First-principles data

According to PBEsol, Mg2STe (P-4m2) has a calculated smallest direct gap of 1.666 eV.
At the PBE+D3(BJ) level, LiAuGe (P63/mmc) shows a N(E) within ~0.2 eV of E<sub>F</sub> of 0.278 states/eV per atom.
According to r2SCAN, Hf2CuAl (P4/mmm) (on the lattice of Ti2CuAl) has a N(E) within ~0.2 eV of E<sub>F</sub> of 0.476 states/eV per atom, an average electron speed at the Fermi level of 4.653 10⁵ m/s, a G<sub>VRH</sub> of 90.14 GPa, a Young's modulus (Voigt–Reuss–Hill average) of 237.0 GPa, a C<sub>11</sub> of 303.4 GPa and a C<sub>12</sub> of 149.3 GPa.
According to PBEsol, ordered Na<sub>0.5</sub>Li<sub>2.5</sub>Sb (P3m1, No. 156) has an effective mass of electrons of 0.31 mₑ.
At the HSE06 level, MgGeN<sub>2</sub> (P3m1, No. 156) ((0001)-plane biaxial strain: +1.6%) shows a calculated E<sub>gap</sub> of 1.2 eV. Experiment gives MgGeN2 (Pna21) a band gap of 4.28 eV (film, optical transmittance).
According to GW (G0W0@PBE), LiI (P6<sub>3</sub>/mmc, No. 194) has a calculated E<sub>gap</sub> of 6.0 eV. Experimentally, LiI (Fm-3m) has a band gap of 5.9 eV.
According to RPBE, rock-salt MgS (Fm-3m) has an effective mass of electrons of 0.36 mₑ.
According to rSCAN, Na2BrCl (P4/mmm) has a calculated E<sub>gap</sub> of 5.3 eV.
At the r2SCAN level, VWSi<sub>4</sub> (P4/mmm, No. 123) shows a calculated E<sub>gap</sub> of 0.0 eV.
According to WC, CsCl-type RhAl (uniaxially strained by -1.5% along [111], zero transverse strain) has a N(E) within ~0.2 eV of E<sub>F</sub> of 0.260 states/eV per atom, an average electron speed at the Fermi level of 5.283 10⁵ m/s, a ΔE vs. the undeformed cell of 3.304 meV per atom and a σ<sub>uniaxial</sub> (tensile > 0) of -5.749 GPa.
According to PBEsol, L12 CuPt<sub>3</sub> has a longitudinal sound velocity v<sub>l</sub> (polycrystalline) of 4.450 km/s, a polycrystalline shear wave velocity of 2.132 km/s and a Debye temperature from elastic wave velocities of 295.0 K.
At the r2SCAN level, CoNiSn<sub>2</sub> (P4/mmm, No. 123) shows an E<sub>f</sub> of 0.2 eV/atom.